Simulation summary

| Crystal | Symmetry | System | measured | Theory | Remark | Result |
|---|---|---|---|---|---|---|
| Gd3S2F4 | I4/mmm | uniaxially strained by -3% along [001] | - | DFT (PBEsol) | - | unit-cell edge length a 3.903 Å; cell parameter along the c axis 18.76 Å; volumetric mass density 7.112 g/cm³; average nearest-neighbor distance ⟨dNN⟩ 2.484 Å; shortest Gd–X distance (X in the first shell) 2.333 Å; maximum first-shell bond length around gadolinium 2.816 Å |
| AgSnZnMnSe4 | C2 | parallel (FM) spin order | - | DFT (PBEsol) | - | unit-cell edge length a 8.262 Å; unit cell dimension b 11.99 Å; cell parameter along the c axis 5.842 Å; volumetric mass density 5.379 g/cm³; average nearest-neighbor distance ⟨dNN⟩ 2.507 Å |
| L10-ordered PtFe | - | (001) biaxial strain, ε = +1.6% | unstrained PtFe (P4/mmm): a = 2.724, c = 3.72 Å (diffraction); unstrained PtFe (tetraferroplatinum, tetragonal, P4/mmm): density 15.16 g/cm³ | DFT (PBEsol) | not the ground state | unit-cell edge length a 2.746 Å; cell parameter along the c axis 3.590 Å; volumetric mass density 15.39 g/cm³; average nearest-neighbor distance ⟨dNN⟩ 2.644 Å; shortest Fe–X distance (X in the first shell) 2.644 Å; maximum first-shell bond length around iron 2.746 Å |
| BaY2O2 | I4/mmm | - | - | DFT (r2SCAN) | - | unit-cell edge length a 3.979 Å; cell parameter along the c axis 18.38 Å; volumetric mass density 3.960 g/cm³; average nearest-neighbor distance ⟨dNN⟩ 2.587 Å |
| Cr4GeC2As | P-6m2 | - | - | DFT (r2SCAN) | - | unit-cell edge length a 3.043 Å; cell parameter along the c axis 11.83 Å; volumetric mass density 6.641 g/cm³; average nearest-neighbor distance ⟨dNN⟩ 2.185 Å |
| NbSn3S5Se3 | Cm | under an applied pressure of 0.5 GPa | - | DFT (r2SCAN) | - | unit-cell edge length a 12.86 Å; unit cell dimension b 7.556 Å; cell parameter along the c axis 7.372 Å; volumetric mass density 4.786 g/cm³; average nearest-neighbor distance ⟨dNN⟩ 2.545 Å; shortest Nb–X distance (X in the first shell) 2.425 Å |
| Cu4ZnSn | C2/m | - | - | DFT (r2SCAN) | - | unit-cell edge length a 8.674 Å; unit cell dimension b 3.399 Å; cell parameter along the c axis 5.895 Å; volumetric mass density 8.870 g/cm³; average nearest-neighbor distance ⟨dNN⟩ 2.560 Å; angle β between the conventional lattice vectors a and c 109.2 deg |
| Sr2BiSbO6 | R-3 | under an applied pressure of 8 GPa | - | hybrid DFT (HSE06) | - | unit-cell edge length a 5.910 Å; cell parameter along the c axis 13.89 Å; volumetric mass density 7.134 g/cm³; average nearest-neighbor distance ⟨dNN⟩ 2.098 Å; shortest Sb–X distance (X in the first shell) 1.971 Å; maximum first-shell bond length around antimony 1.971 Å |
| Ti3V2N4 | C2/m | - | - | DFT (r2SCAN) | - | unit-cell edge length a 9.761 Å; unit cell dimension b 2.948 Å; cell parameter along the c axis 7.378 Å; volumetric mass density 5.581 g/cm³; average nearest-neighbor distance ⟨dNN⟩ 2.026 Å; angle β between the conventional lattice vectors a and c 122.3 deg |
| RhPdAs | P-62m | uniaxially strained by -1% along [0001] | - | DFT (r2SCAN) | - | unit-cell edge length a 6.470 Å; cell parameter along the c axis 3.685 Å; volumetric mass density 10.60 g/cm³; average nearest-neighbor distance ⟨dNN⟩ 2.474 Å; shortest As–X distance (X in the first shell) 2.411 Å; maximum first-shell bond length around arsenic 2.708 Å |
| YbMn2Ge2 | I4/mmm | - | a = 4.043, c = 10.941 Å (diffraction) | DFT (r2SCAN) | not the ground state | unit-cell edge length a 4.151 Å; cell parameter along the c axis 10.86 Å; volumetric mass density 7.596 g/cm³; average nearest-neighbor distance ⟨dNN⟩ 2.661 Å; shortest Yb–X distance (X in the first shell) 3.194 Å; maximum first-shell bond length around ytterbium 3.418 Å |
| Cr2PdTe6 | P-31m | +1% uniaxial strain along [11-20] | - | rev-vdW-DF2 | - | unit-cell edge length a 6.723 Å; cell parameter along the c axis 5.770 Å; volumetric mass density 7.124 g/cm³; average nearest-neighbor distance ⟨dNN⟩ 2.686 Å; shortest Cr–X distance (X in the first shell) 2.679 Å; maximum first-shell bond length around chromium 2.684 Å |
| NiSb4Te7 | P-3m1 | under an applied pressure of 4 GPa | - | r²SCAN+rVV10 | - | unit-cell edge length a 4.076 Å; cell parameter along the c axis 22.83 Å; volumetric mass density 7.275 g/cm³; average nearest-neighbor distance ⟨dNN⟩ 2.896 Å; shortest Te–X distance (X in the first shell) 2.680 Å; maximum first-shell bond length around tellurium 3.092 Å |
| Ba2Ag4In3Ga | P-4m2 | uniaxially strained by +0.5% along [110] | - | DFT (r2SCAN) | - | unit-cell edge length a 4.807 Å; cell parameter along the c axis 11.37 Å; volumetric mass density 7.081 g/cm³; average nearest-neighbor distance ⟨dNN⟩ 2.965 Å; shortest Ba–X distance (X in the first shell) 3.654 Å; maximum first-shell bond length around barium 3.758 Å |
| Mg3S2Se | P6_3mc | under an applied pressure of 2 GPa | - | DFT (r2SCAN) | - | unit-cell edge length a 4.043 Å; cell parameter along the c axis 19.46 Å; volumetric mass density 2.604 g/cm³; average nearest-neighbor distance ⟨dNN⟩ 2.441 Å; average distance from the Mg site to its 4 nearest neighbors 2.463 Å |
| C4H12Br4FeP | F-43m | under an applied pressure of 0.5 GPa | - | r²SCAN+D3(BJ) | - | unit-cell edge length a 10.81 Å; volumetric mass density 2.452 g/cm³; average nearest-neighbor distance ⟨dNN⟩ 1.405 Å; shortest Fe–X distance (X in the first shell) 2.339 Å; maximum first-shell bond length around iron 2.339 Å; (V − V0)/V0 -5.016 % |